Calculated properties

| compound | space group | system | functional | remark | work function [eV] | experimental value |
|---|---|---|---|---|---|---|
| C1b NiMnSb | - | (1 1 0) face, 4.1 Å thin film | LDA | - | 4.42 | - |
| tetragonal Y5Bi4Se | I4/m | (1 1 0) face, 13.7 Å thin film | LDA | - | 3.76 | - |
| PdGeS3 | - | Au_Pd in a sheet, 1 in every 4 substituted | HSE06 | doubtful | 5.14 | - |
| tetragonal La5GaSe4 | I4/m | (1 0 0) face, 4.8 Å thin film | r2SCAN | - | 2.62 | - |
| tetragonal WRhPt | I4mm | (1 1 0) face, 9.7 Å thin film | PBEsol | - | 4.97 | - |
| tetragonal MgCo2B2 | I4/mmm | (1 0 0) face, 3.4 Å thin film | SCAN+rVV10 | - | 4.24 | - |
| Ga-III | I4/mmm | (110) surface, 6.0 Å film | r2SCAN+rVV10 | doubtful | 4.68 | Ga (Cmce): work function = 4.2 eV |
| tetragonal Ir4Cu | I4/m | (1 0 1) face, 12.8 Å thin film | HSEsol | - | 4.94 | - |
| tetragonal Ir3ZnGa2 | P4/mmm | (1 1 0) face, 6.4 Å thin film | TM | - | 5.07 | - |
| tetragonal YTiNbIr2 | I-4m2 | (1 0 0) face, 8.6 Å thin film | MS-PBEl | - | 3.91 | - |
| tetragonal Y3Co2Zn | P4/mmm | (1 1 0) face, 4.7 Å thin film | r2SCAN | doubtful | 2.89 | - |
| CaNi2P4 | Fddd | (010) surface, 9.2 Å film | HISS | - | 4.16 | - |
| Hf2TaS3Se3 | - | vanadium dopant on a Ta site in a sheet, 14.3% V doping | r2SCAN | doubtful | 5.06 | - |
| VGaO2 | R-3m | (11-20) surface, 5.5 Å film | r2SCAN+rVV10 | - | 4.23 | - |
| cubic UGe3 | Pm-3m | (1 1 1) face, 9.6 Å thin film | HSE06 | - | 4.09 | - |
| tetragonal VAu8 | I4/mmm | (0 0 1) face, 6.0 Å thin film | PBEsol | not the ground state | 5.12 | - |
| hexagonal Y3PdAl3Si2 | P-62m | (10-10) face, 11.8 Å thin film | LDA | - | 2.69 | - |
| hexagonal InBi | P-6m2 | (11-20) face, 8.6 Å thin film | PBEsol | - | 4.11 | - |
| PtAg | P-3m1 | (10-11) surface, 9.3 Å film | r2SCAN | - | 4.62 | - |
| Zr2TiZn3 | P4/mmm | (101) surface, 9.2 Å film | PBEsol | - | 3.91 | - |
| L21 TaCo2Ga | - | (1 1 0) face, 8.3 Å thin film | r2SCAN | doubtful | 4.61 | - |
| orthorhombic YRhGa | Pnma | (0 1 0) face, 4.3 Å thin film | LDA | - | 3.37 | - |
| hexagonal Mg6ZnIn2 | P-62m | (10-10) face, 21.0 Å thin film | HSE06 | - | 3.87 | - |
| tetragonal LaCoIrGe2 | I-4m2 | (1 0 0) face, 4.1 Å thin film | PBEsol | - | 4.01 | - |